According to r2SCAN, the Ni-Ta-Al compound Ni2TaAl in Fm-3m has a room-temperature resistivity of 62 uOhm cm.
According to r2SCAN, ScHfInN (scandium hafnium indium nitride) in P-6m2 has a room-temperature resistivity of 14 uOhm cm.
At the r2SCAN level, cubic lanthanum dihydride shows a room-temperature resistivity of 21 uOhm cm. When LaH2 (Fm-3m) is measured, the resistivity is 30 μΩ cm (295 K).
At the r2SCAN level, Ta2Nb2V7Ge (tantalum niobium vanadium germanide) in P-3m1 shows a room-temperature resistivity of 109 uOhm cm.
At the r2SCAN level, Sc6ZrN7 in R-3 shows a room-temperature resistivity of 13 uOhm cm.
At the PBEsol level, Ru6Ag5Zn2Al2Ge3 in P4/mmm shows a room-temperature resistivity of 15 uOhm cm.
At the r2SCAN level, rocksalt titanium monocarbide in Fm-3m shows a room-temperature resistivity of 12 uOhm cm. Experiment gives TiC (Fm-3m) a resistivity of 51 μΩ cm (298 K).
At the r2SCAN level, HfZrO (hafnium zirconium oxide) in P21/c shows a room-temperature resistivity of 42 uOhm cm.
At the PBEsol level, LuHf3Be4Ge3Si in P-6m2 shows a room-temperature resistivity of 16 uOhm cm.
According to r2SCAN, the K-Ag-Au compound KAg3Au2 in P6/mmm has a room-temperature resistivity of 7 uOhm cm.
At the r2SCAN level, ErNi2P2 (erbium nickel phosphide) in I4/mmm shows a room-temperature resistivity of 17 uOhm cm.
According to r2SCAN, TaWB2 (tantalum tungsten boride) in I-4m2 has a room-temperature resistivity of 15 uOhm cm.
According to PBEsol, Zr2MoN2 in P4/nmm has a room-temperature resistivity of 12 uOhm cm.
According to r2SCAN, Mg6HfN2 (magnesium hafnium nitride) in P-3m1 has a room-temperature resistivity of 11 uOhm cm.
At the r2SCAN level, the Li-Nb-Ga compound LiNbGa2 in P4/mmm shows a room-temperature resistivity of 10 uOhm cm.
According to PBEsol, KNaTaWO6 in R3m has a room-temperature resistivity of 18 uOhm cm.